Simulation summary

| Formula | Symmetry | Case | Method | Remark | Result | measured |
|---|---|---|---|---|---|---|
| Sr2FeNiO6 | No. 225 | - | PET-OMat-S (machine-learned potential) | - | bulk modulus 120 GPa | - |
| ScAlN2 | No. 123 | (100) biaxial strain, ε = -1.2% | hybrid DFT (HSE06) | - | theoretical band gap 1.72 eV | - |
| SnMoS4 | - | two-dimensional crystal | RPBE | - | density of states within about 0.2 eV of the Fermi level 0.377 states/eV per atom | - |
| MnMoAs2Cl2 | No. 8 | +2.4% biaxial (001) strain at constant perpendicular cell length | rev-vdW-DF2 | - | density of states within about 0.2 eV of the Fermi level 0.521 states/eV per atom; spin polarisation near the Fermi level -6.63 %; largest spin moment on one atom 2.698 μB; energy relative to the unstrained cell 8.992 meV/atom; mean in-plane stress, positive in tension 3.001 GPa | - |
| rutile-type RuO2 | - | - | DFT (r2SCAN) | - | density of states within about 0.2 eV of the Fermi level 0.484 states/eV per atom | - |
| LaIn3 | No. 221 | - | PET-OMAD-S (machine-learned potential) | - | volume 26.0 Å³/atom | - |
| W4S3Se5 | No. 156 | (0001) biaxial strain, ε = +3% | GFN1-xTB (tight binding) | - | theoretical band gap 0.69 eV | - |
| monoclinic K2SnCl6 | - | (010) biaxial strain, ε = +1.6% | DFT (PBEsol) | - | electron effective mass 0.75 m_e | - |
| rocksalt ScAs | No. 225 | - | DFT (PBEsol) | without LO-TO splitting | highest zone-center phonon 247 cm-1 | - |
| HgZnSe2 | P3m1 | +0.5% biaxial strain in the (0001) plane | DFT (r2SCAN) | - | volume 26.2 Å³/atom | - |
| hexagonal ZnSe | - | - | PBE0 | - | theoretical smallest direct gap 2.937 eV | band gap 2.8 eV (wurtzite, 0 K, direct) |
| PtFe | No. 221 | at the lattice parameters of NiFe | DFT-LDA | - | mean distance to the nearest neighbour 2.397 Å; mean distance from the Pt site to its 8 nearest neighbours 2.397 Å | - |
| Ga3AsSb2 | I-4m2 | - | PBE+D3 | doubtful | elastic constant C44 39.57 GPa; Poisson's ratio (Hill average) 0.256; Vickers hardness (empirical estimate) 4.684 GPa; longitudinal speed of sound in a polycrystal 4.222 km/s; transverse speed of sound in a polycrystal 2.418 km/s; elastic Debye temperature 264.9 K | - |
| Al3As2Sb | P3m1 | -1.5% uniaxial strain along [0001] | GW (G₀W₀@PBE) | - | theoretical band gap 1.33 eV | - |
| wurtzite AlP | No. 186 | - | r2SCAN+D3(BJ) | - | static dielectric constant 9.5 | AlP (F-43m): static permittivity 9.8 (compilation) |
| NiAg | R-3m | +1% uniaxial strain along [0001] | DFT (PBEsol) | doubtful | density of states within about 0.2 eV of the Fermi level 1.021 states/eV per atom | - |